First-principles data

| Crystal | Space group | Case | Theory | Remark | Volume [Å³/atom] | experiment |
|---|---|---|---|---|---|---|
| BeAg2HfS4 | I-42m | - | vdW-DF3-opt2 | - | 20.9 | - |
| In3Al2N2P3 | R3m | - | MACE-MPA-0 (machine-learned potential) | - | 19.8 | - |
| Ca2Cu2BiSb | P-4m2 | - | optB86b-vdW | - | 23.5 | - |
| TiPtCo2 | P21/m | - | r2SCAN+rVV10 | - | 13.0 | - |
| SrMnBi2 | I-4m2 | at 1.5 GPa | N12 | - | 26.8 | SrMnBi2 (I4/mmm) at ambient pressure: volume 30.32 Å³/atom (diffraction) |
| Si4Ge3Sn | Amm2 | at 1 GPa | DFT (LDA) | - | 21.9 | - |
| krypton (Kr) | Fm-3m | - | vdW-DF3-opt1 | - | 42.1 | - |
| AgCu2O4 | P-1 | 50% unlike-species pairs, P-1 ordering | DFT-PBEsol | - | 12.2 | - |
| SrSb4O6Br2 | I4/mmm | biaxial ε∥ = +0.75%, (001) plane | r2SCAN+D3(BJ) | - | 17.8 | - |
| MoPt2 | Immm | at 4 GPa | rev-vdW-DF2 | - | 15.0 | MoPt2 (Immm) at ambient pressure: volume 15.06 Å³/atom (diffraction) |
| tetragonal calcium titanium trioxide | - | -0.75% [110] uniaxial strain | rigid-ion Morse (force field) | - | 11.2 | unstrained CaTiO3 (I4/mcm): volume 11.76 Å³/atom (298 K, diffraction) |
| K3WO4F | P-43m | - | DFT-r2SCAN | - | 20.0 | - |
| HfTaW2Si4 | Pmmm | - | r2SCAN+SOC | - | 15.3 | - |
| MgZnPbCrO6 | R3 | - | DFT-PBEsol | - | 11.9 | - |
| CdZn3S2Se2 | Pmm2 | - | Stillinger-Weber (force field) | - | 22.4 | - |
| YPt2Ge2 | P4/nmm | at 3 GPa | DFT-r2SCAN | doubtful: it relaxed to a cell whose proportions differ from the given one's by over 8% | 18.1 | - |